compound  symmetry  system  method  remark  result  experiment
Y5HfN6 (010)  No. 12  10.1 Å film  r²SCAN  -  average nearest-neighbor distance ⟨dNN⟩ 2.239 angstrom; film thickness t from the outermost nuclear positions 8.411 angstrom; minimum atomic pair distance r_min 2.064 angstrom  -
PdCuZnAl (110)  No. 216  8.4 Å film  r²SCAN  -  average nearest-neighbor distance ⟨dNN⟩ 2.540 angstrom; film thickness t from the outermost nuclear positions 6.441 angstrom; minimum atomic pair distance r_min 2.506 angstrom  -
DyOs2Si2  I4/mmm  Fe substituting for Os, 25% Fe  GGA-PBEsol  -  length of lattice vector a 4.058 angstrom; lattice constant c 9.647 angstrom; mean dopant-site bond length (CN = 4) 2.300 angstrom; ΔV_atom/V_atom -2.835 %  -
chalcopyrite CuAlSe2  -  Li-on-Al substitution, 1 in 8  PET-OMat-S (machine-learned potential)  -  substitution energy E_sub 0.4 eV  -
K2CdAsH  No. 11  neutral H vacancy defect, 30-atom cell  BLYP+D3  -  net spin magnetisation per cell 1 μB; maximum site-projected spin moment 0.246 μB  -
Ni2Si  Pmmn  (010) surface, 7.5 Å film  GGA-PBEsol  -  work function φ 5.1 eV  Ni2Si (Pnma): work function = 4.94 eV
Pb4Mg2Ge2SeS7  No. 42  -  HSE  -  heat of formation -0.6 eV per atom  -
TiAl  No. 51  -  GGA-PBEsol  -  volume 16 Å3/atom  -
AuTlSb  No. 33  Pb-on-Tl substitution (site 2 of 2), 1 in 8  vdW-DF2  -  average DOS within approximately ±0.4 eV of the Fermi level 0.431 states/eV per atom  -
Au9AgIn2  P4/mmm  Ni substituting for Au (site 2 of 4), 1 in 18  r2SCAN+rVV10  doubtful: it includes the strain energy of another functional's geometry  substitution energy E_sub 0.2 eV  -
Sn2HfF8  No. 12  -  r2SCAN+rVV10  -  direction-averaged hole mass mh (harmonic mean) 1.106 m0  -
Rb2PdF3Br (110)  No. 38  9.0 Å film  HISS  doubtful: the cells may differ in a second way, such as a distortion that only some of them made, so their differences needn't come from the stated change  ionisation energy 6.4 eV  -
BaZn2Al5 (100)  No. 71  4.2 Å film  GGA-PBEsol  doubtful  average DOS within approximately ±0.2 eV of the Fermi level 0.572 states/eV per atom  -
VTe2  No. 160  -  r2SCAN+D3(BJ)+SOC  -  average DOS within approximately ±0.2 eV of the Fermi level 0.230 states/eV per atom; maximum site-projected spin moment 1.259 μB; maximum absolute local orbital moment 0.010 μB  -
delafossite CuAlO2  No. 166  Se-on-Al substitution, 1 in 7  optB88-vdW  doubtful: it includes the strain energy of another functional's geometry  substitution energy E_sub 9.8 eV  -
Sr6TiO8  No. 225  Ba-on-Sr substitution, 1 in 12  HSE  -  theoretical maximum gap around the Fermi energy 4.393 eV; theoretical energy of the lowest unoccupied state relative to the highest occupied state 4.393 eV  -
BeSe  -  As substituting for Se in a sheet, 12.5% As  r²SCAN  doubtful  work function φ 5.7 eV  -
Sr2LaTe3 (10-10)  No. 164  11.9 Å film  r2SCAN+SOC  -  theoretical E_gap 0.0 eV  -
Mg4CeNdSi4  No. 139  -  SOGGA  -  heat of formation -0.4 eV per atom  -
Zr6CoSn2  No. 189  Sc-on-Zr substitution (13-fold site), 1 in 18  r2SCAN+SOC  doubtful: it includes the strain energy of another functional's geometry  substitution energy E_sub 0.0 eV  -
SrCaHgP2 (110)  No. 36  12.3 Å film  sX-LDA  -  electron affinity (EA) 2.4 eV  -
Ti2CrIr  Fm-3m  Rh substituting for Ir, 1 in 8  r²SCAN  doubtful: it includes the strain energy of another functional's geometry  substitution energy E_sub 0.7 eV  -
RbNa4I5  No. 12  neutral I vacancy defect (next to 4 Na and 2 Rb), 30-atom cell, from the pure elements  GGA-PBEsol  -  energy of formation 3.6 eV  -
Fe6Co4PdNi  No. 99  -  WC  -  average DOS within approximately ±0.4 eV of the Fermi level 0.884 states/eV per atom; DOS spin polarization near EF -66.57 %; maximum site-projected spin moment 2.850 μB  -
Hf2Zr2Ni3As8  No. 115  -  MACE-MPA-0 (machine-learned potential)  -  elastic constant C44 81.76 GPa; Voigt-Reuss-Hill Poisson ratio ν_VRH 0.307  -
AlB2-type CrB2  No. 191  Ti-on-Cr substitution, 1 in 8  LDA  -  average DOS within approximately ±0.4 eV of the Fermi level 0.708 states/eV per atom; DOS spin polarization near EF 10.37 %; net spin magnetisation per cell 0.837 μB; maximum site-projected spin moment 0.559 μB  -
CsAgTeS3  No. 14  -  GGA-PBEsol  -  length of lattice vector a 7.789 angstrom; cell parameter along the b axis 10.70 angstrom; lattice constant c 8.470 angstrom; D_calc 4.540 g/cc; average nearest-neighbor distance ⟨dNN⟩ 2.594 angstrom; β (conventional cell) 105.7 deg  a = 7.832, b = 10.803, c = 8.668 Å (on the paper's own axes)
AlGa3S4Se2  No. 8  -  GGA-PBEsol  -  bulk modulus B 28 GPa  -
Sc5S6  C2/m  (010) surface, 5.4 Å film  HSE  -  theoretical E_gap 0.0 eV  -
Co2AuSn4  No. 166  Cu-on-Co substitution, 1 in 8  GGA-PBEsol  -  average DOS within approximately ±0.4 eV of the Fermi level 0.529 states/eV per atom  -
ScTiP (100)  No. 129  13.0 Å film  GGA-PBEsol  -  work function φ 3.7 eV  -
ZrV4Ru5 (110)  No. 123  8.4 Å film  GAM  -  work function φ 4.3 eV  -